[r2SCAN] Mg7Ga3Sb3S7 [Pmm2]: E_f = -1.16 eV atom⁻¹
[r2SCAN+rVV10] Pt3S2 [R-3m]: E_f = 0.15 eV atom⁻¹
[HSEsol] AgAu4I4Cl [I212121]: E_f = -0.15 eV atom⁻¹
[r2SCAN+U] TiNbO3N [C2/m]: E_f = -2.61 eV atom⁻¹
[r2SCAN] Cs4MgBi2 [P21/c]: E_f = -0.51 eV atom⁻¹
[r2SCAN+rVV10] Na2Cu3Se3 [Cmcm]: E_f = -0.54 eV atom⁻¹
[r2SCAN] Ca3GaO [Pm-3m]: E_f = -1.52 eV atom⁻¹
[r2SCAN] AgCdZn2 [Cmcm]: E_f = 0.00 eV atom⁻¹
[r2SCAN+rVV10] YIn11N12 [Pmc21]: E_f = -0.28 eV atom⁻¹
[r2SCAN] LaScSb2 [R-3m]: E_f = -1.30 eV atom⁻¹
[r2SCAN+rVV10] nitrosyl hexafluorophosphate ((NO)(PF6)) [I213]: E_f = -2.14 eV atom⁻¹
[PBEsol] K2ZnTiSe4 [I-42m]: E_f = -1.04 eV atom⁻¹
[r2SCAN] Sc3Os4In [Im-3m]: E_f = -0.18 eV atom⁻¹
[r2SCAN] Lu2UO6 [C2/c]: E_f = -3.66 eV atom⁻¹
[r2SCAN+rVV10] NaInSb4 [C2/c]: E_f = -0.18 eV atom⁻¹
[r2SCAN+U] cubic ferric fluoride [Pm-3m]: E_f = -2.63 eV atom⁻¹ [measured: FeF3 (R-3c): formation enthalpy -1042 kJ/mol, or -2.7 eV/atom (298 K)]
[r2SCAN+rVV10] AgAuAs2Te2 [Cc]: E_f = -0.01 eV atom⁻¹
[r2SCAN] cubic pyrochlore scandium digermanate: E_f = -2.77 eV atom⁻¹
[r2SCAN] calcium pyroniobate (Ca2Nb2O7) [Cc]: E_f = -3.16 eV atom⁻¹ [measured: Ca2Nb2O7 (P21): formation enthalpy -3346 kJ/mol (298.15 K)]
[r2SCAN+D4] iodine dioxide fluoride (IO2F) [Pca21]: E_f = -0.71 eV atom⁻¹
[r2SCAN+U] K4HgNiO4 [I41/amd]: E_f = -1.27 eV atom⁻¹
[HSE06] α-PbO2-type zinc(II) fluoride: E_f = -2.49 eV atom⁻¹ [measured: ZnF2 (P42/mnm): formation enthalpy -764.4 kJ/mol (298 K, fluorine bomb calorimetry)]
[r2SCAN+U] Sr6Ni5O15 [R32]: E_f = -2.01 eV atom⁻¹
[HSE06+D3] MgAlNOF6 [Imma]: E_f = -2.69 eV atom⁻¹
[r2SCAN+rVV10] gamma′-vanadia: E_f = -2.48 eV atom⁻¹ [measured: V2O5 (Pmmn): formation enthalpy -1550.6 kJ/mol, or -2.2958 eV/atom (298.15 K, combustion calorimetry)]
[r2SCAN] Tl5Fe8S10 [I4/m]: E_f = -0.54 eV atom⁻¹
[r2SCAN] NiCu7 [Fm-3m]: E_f = 0.01 eV atom⁻¹
[r2SCAN] NdSb5O12 [R-3m]: E_f = -1.85 eV atom⁻¹
[r2SCAN] ZrTi3 [Pmmn]: E_f = 0.05 eV atom⁻¹
[r2SCAN] Ti6SiC4 [Cmcm]: E_f = -0.95 eV atom⁻¹
[r2SCAN+rVV10] RuN3Cl2 [C2/m]: E_f = -0.46 eV atom⁻¹
[r2SCAN+U] MnV5O12 [P2/c]: E_f = -2.38 eV atom⁻¹